DFT results

compound, space group, system, method, remark, result, experiment
rock salt sodium fluoride, "Fm3̄m, No. 225", -3% strain applied along the [110] axis, PET-OMat-S+D3(BJ) (machine-learned potential), -, strain-induced change in total energy 2.836 meV per atom; axial stress under uniaxial loading (tensile positive) -2.486 GPa, -
calcium magnesium nitride (CaMg₂N₂), "P3̄m1, No. 164", -, r²SCAN, -, average volume per atom 13 A^3/atom, -
MoP, I41md, on the lattice of TaP, PBEsol, -, nearest-neighbor distance averaged over all atoms 2.515 Å; avg. NN distance at the Mo site (6 neighbors) 2.517 Å, -
Nowotny–Juza lithium zinc nitride, -, -, PBEsol, -, bulk elastic modulus 126 GPa, -
fcc copper, -, (001)-plane biaxial strain: -1.6%, WC, -, average DOS within approximately ±0.2 eV of the Fermi level 0.296 states/eV per atom; avg. Fermi velocity vF 10.92 10⁵ m/s; Drude plasma energy ħω_p averaged over directions 9.142 eV; in-plane Drude plasma frequency 9.130 eV; intraband plasma frequency ωp (E ∥ c) 9.168 eV; ρ × λ (directional average) 6.454 10⁻¹⁶ Ω m², "unstrained Cu (Fm-3m): plasma energy = 9.3 eV (optical constants), plasma energy = 8.76 eV (Drude fit to optical data), plasma energy = 8.8 eV (Drude fit to optical data)"
LiNi₂Si (lithium nickel silicide), "Fm3̄m, No. 225", -, PBEsol, without LO-TO splitting, top zone-centre optical mode 519 1/cm, -
GaBAs₂, "R3m, No. 160", (0001)-plane biaxial strain: +2.4%, PBEsol, -, Voigt–Reuss–Hill shear modulus 59.66 GPa; Hill Young's modulus EH 142.8 GPa; C11 147.6 GPa; C12 34.62 GPa; C13 35.87 GPa, -
Ni3Y2S2, R-3m, -, PBEsol, -, C44 57.31 GPa; Hill-averaged Poisson ratio 0.300; longitudinal sound speed in the polycrystalline material 4.963 km s⁻¹; polycrystalline transverse sound velocity 2.654 km s⁻¹; Debye temperature from elastic wave velocities 347.7 K, -
ordered Mg₀.₅Zn₀.₅O, "P6₃mc, No. 186", -, PBEsol, -, calculated VBM–CBM gap 1.6 eV, "Mg0.5Zn0.5O (alloy, P63mc): band gap = 4.5 eV (film)"
AlBP2, R3m, -, LDA, -, calculated direct band gap 1.590 eV, -
TiMoGe₂ (titanium molybdenum germanide), "P4mm, No. 99", -, PET-MAD-S 1.6 (machine-learned potential), -, bulk elastic modulus 144 GPa, -
Nb₄Fe₄Sb₃As, "P4̄3m, No. 215", -, PBEsol, doubtful, mean electronic dielectric constant ε∞ 23.86; directionally averaged long-wavelength refractive index 4.885, -